Computed values

Compound, Space group, experimental value, Theory, Result
HfSeS, P3m1, -, r2SCAN+rVV10, theoretical E_g 1.00 eV
Sr₂Bi₂IBr, P4/nmm, -, r2SCAN, "minimum principal-axis plasma energy ħω_p,min 0.37 eV; fraction of incident solar radiation absorbed by a flat surface 40 %; plasmonic quality factor −ε_1/ε_2 at 633 nm 0.92; optical reflectance for 633 nm light 69 %; daylight transmittance at a film thickness of 10 nm 85 %"
YCd₂, I4/mmm, YCd2 (P-3m1): volume = 24.09 Å³/atom (diffraction), PBE, cell volume per atom 24.6 Å^3/atom
HfAl7, P4/mmm, -, r2SCAN+rVV10, largest plasma energy ħω_p along any direction 6.27 eV; difference between the maximum and minimum plasma frequencies 1.92 eV
LaThP₂, R-3m, -, r2SCAN, heat of formation -1.81 eV per atom
ordered In₀.₅Al₀.₅S, I4/mcm, -, r2SCAN+rVV10, density 3.76 g/cm^3; formation energy with respect to competing phases 80 meV per atom; cohesive energy per atom 4.07 eV per atom
AlSCl, Pmn2₁, -, r2SCAN+rVV10, heat of formation -1.52 eV per atom
CaCd₂, P6₃/mmc, -, r2SCAN, net magnetization 0.00 μB per atom